DFT results

trigonal ordered W<sub>0.5</sub>Mo<sub>0.5</sub>S<sub>1.5</sub>Se<sub>0.5</sub> (P3m1, trigonal) by r2SCAN+D3(BJ) => V/N 18.5 Å³/atom
Ru2Cu5Al5 (R3), -1% biaxial strain in the (0001) plane by PET-OMat-S (machine-learned potential) => V/N 13.4 Å³/atom
inverse Heusler Ti<sub>2</sub>CoSi, biaxially strained by +1% in the (001) plane by MACE-MPA-0 (machine-learned potential) => V/N 13.6 Å³/atom
monoclinic NaFeO<sub>2</sub> (C2/m, monoclinic), -1% [001] uniaxial strain by PET-OMat-S (machine-learned potential) => V/N 10.9 Å³/atom; vs measured: unstrained NaFeO2 (Pna21): volume = 13.60 Å³/atom (diffraction)
L12 Pd3Sn (Pm-3m) by SevenNet-0 (machine-learned potential) => V/N 16.6 Å³/atom; vs measured: volume = 15.61 Å³/atom (diffraction)
tetragonal CoZrP<sub>2</sub> (P4/nmm, tetragonal), +2% [001] uniaxial strain by DFT-PBE => V/N 14.5 Å³/atom
rhombohedral FePdNi<sub>2</sub> (R3m, rhombohedral) by DFT (LDA) => V/N 11.4 Å³/atom
rhombohedral RbLaAsCl (R3m, rhombohedral), biaxially strained by +1% in the (0001) plane by DFT-PBE => V/N 35.1 Å³/atom